- BiAsO4 [I41/amd]: HSE06 calculated band gap 4.86 eV
- Pd2 Th1 [#63]: r²SCAN magnetic moment 0.00 μB/atom
- In2 Pb1 Te4 [#82]: r²SCAN density 5.57 g/cm³, energy above competing phases 68 meV/atom, cohesive energy 2.79 eV/atom
- Br6 Cd1 Tl4 [#229]: G₀W₀@r2SCAN (with r2SCAN's spin-orbit coupling added) calculated least direct gap by G0W0 with spin-orbit coupling 4.11 eV, calculated excess of the least direct gap over the band gap by G0W0 with spin-orbit coupling 0.00 eV
- K3 O8 V1 [#121]: r²SCAN electronic permittivity by r2SCAN 2.80
- CuInGeSiAs4 [I-4]: r²SCAN calculated band gap 0.45 eV
- Ge4 K1 Y1 [#164]: PBEsol formation energy -0.41 eV/atom
- cubic K2PtI6: r²SCAN magnetic moment 0.00 μB/atom
- fluorite-type PtIn2: r²SCAN volume 21.9 Å³/atom [expt.: volume = 21.48 Å³/atom (diffraction)]
- Hf1 N1 Zr1 [#156]: PBE volume 16.1 Å³/atom
- As1 Cl2 Ga1 H2 [#44]: r2SCAN+D4 formation energy -0.65 eV/atom
- Bi1 Na1 Se2 [#141]: r2SCAN+rVV10 density 6.25 g/cm³, energy above competing phases 33 meV/atom, cohesive energy 3.10 eV/atom [expt.: Bi1 Na1 Se2 (NaCl type, disordered cations, Fm-3m): density = 6.4 g/cm³ (powder, pycnometer)]
- Na4Al3Ge3O12I sodalite: r2SCAN, for one domain at 0 K size of the longitudinal piezoelectric coefficient d along c 0.0 pC/N
- BaCeAs2 [P63/mmc]: r2SCAN+rVV10 formation energy -1.48 eV/atom
- TiSi3S8 [P-4]: vdW-DF-cx volume 22.1 Å³/atom
- H1 N1 Ra1 Sr1 [#166]: G0W0 with spin-orbit coupling calculated band gap 2.39 eV